[HSEsol] Ge3Si in R3m, +1.2% biaxial strain in the (11-20) plane (remark: doubtful: the step to a band edge, which was taken from another method's bands, may not hold here): computed smallest direct gap = 0.855 eV
[HSE06@PBE] rutile GeO2 in P42/mnm: computed smallest direct gap = 3.763 eV [lab value: band gap = 4.68 eV (rutile, 10 K, optical absorption)]
[GLLB-SC] kesterite-type copper zinc tin sulfide, +1.6% biaxial strain parallel to (001): computed smallest direct gap = 1.050 eV
[HSE06@PBE] vacancy-ordered double perovskite cesium hexachlorostannate(IV): computed smallest direct gap = 3.988 eV [lab value: optical gap = 4.89 eV (powder, diffuse reflectance)]
[HSE06@PBE] hexagonal tripotassium antimonide, +2% biaxial strain parallel to (0001): computed smallest direct gap = 0.909 eV [lab value: unstrained K3Sb (α, P63/mmc): band gap = 1.1 eV]
[RPBE] In2Ga2SeTe3 in Fmm2, -1.5% biaxial strain in the (100) plane: computed smallest direct gap = 0.599 eV
[r²SCAN] trigonal B2NP in P3m1: computed smallest direct gap = 1.161 eV
[GGA-PBE] rhombohedral ordered Cd0.5Zn0.5SnO3 in R3, +3.38% [1-100]/[0001] shear strain: computed smallest direct gap = 1.427 eV
[TPSS] 2H delafossite copper(I) aluminate, under 8 GPa: computed smallest direct gap = 2.590 eV
[HSEsol] rhombohedral PbSc2ZrO6 in R32: computed smallest direct gap = 3.447 eV
[PBE0@PBE] monoclinic ordered Cd0.25Hg0.25Zn0.5S in Cm, under 6 GPa: computed smallest direct gap = 2.718 eV
[HSE06@PBE] tetragonal Mg2ZrSnO6 in P4/mmm: computed smallest direct gap = 2.559 eV
[PBE0@PBE] orthorhombic ordered In0.5Al0.5As0.5P0.5 in Pmm2, uniaxial strain ∥ [100]: +2%: computed smallest direct gap = 2.272 eV
[PBE0@PBE] rhombohedral ordered InAl0.5Ga0.5O3 in R3, -3% biaxial strain parallel to (0001): computed smallest direct gap = 4.500 eV
[GGA-PBEsol] ScTaO4 in P-1, +1.5% uniaxial strain along [100]: computed smallest direct gap = 3.442 eV
[HSE06@PBE] monoclinic ordered Ga0.25Al0.75N in Pm: computed smallest direct gap = 4.902 eV [lab value: Ga0.25Al0.75N (alloy, wurtzite, P63mc): band gap = 5.25 eV (film, 300 K, deep-UV photoluminescence)]
[vdW-DF-cx] tetragonal Ruddlesden-Popper Sr3Hf2O7 in I4/mmm, under 10 GPa: computed smallest direct gap = 3.914 eV
[rev-vdW-DF2] SnSi2 in C2/m: computed smallest direct gap = 0.579 eV
[GGA-PBEsol] monoclinic ordered Ga0.875Al0.125P0.375As0.625 in Cm, under biaxial strain of +1.6% in the (001) plane, other dimensions fixed: computed smallest direct gap = 0.662 eV
[GFN1-xTB (tight binding)] ZrMoS4, sheet, strained +3.6% along both in-plane axes: computed smallest direct gap = 0.252 eV
[GGA-PBE] Hf2N2O in Imm2: computed smallest direct gap = 3.122 eV
[GGA-PBEsol] trigonal In4ScAlN6 in P3m1: computed smallest direct gap = 0.695 eV
[GFN1-xTB (tight binding)] ZrSSe, sheet: computed smallest direct gap = 0.773 eV
[HSE06@PBE] Sb2Te3 in Pnma, +1.2% uniaxial strain along [001]: computed smallest direct gap = 0.771 eV
[GW (G0W0@PBE)] rhombohedral GaAlO3 in R3c: computed smallest direct gap = 6.287 eV [lab value: GaAlO3 (alloy, R-3c): band gap = 6.45 eV (film, XPS energy-loss onset)]
[r²SCAN] trigonal ordered In0.25Sc0.25Al0.5N in P3m1, -1% biaxial strain parallel to (10-10): computed smallest direct gap = 2.112 eV
[mBJ] Na2AgCuO4 in Amm2: computed smallest direct gap = 2.310 eV
[HSE] SnSi4C5 in P3m1, -2% uniaxial strain along [1-100]: computed smallest direct gap = 3.147 eV
[LDA] trigonal ordered MoSSe0.5Te0.5 in P3m1: computed smallest direct gap = 0.593 eV
[GLLB-SC] cubic gallium(III) nitride, +1.6% biaxial strain parallel to (001): computed smallest direct gap = 2.753 eV [lab value: unstrained GaN (zincblende, F-43m): band gap = 3.3 eV (0 K)]
[revTPSS] orthorhombic Sr3SnZr2O9 in Cmmm, under 12 GPa: computed smallest direct gap = 4.333 eV
[HSE06@PBE] tetragonal hafnium germanate in P-4m2: computed smallest direct gap = 2.370 eV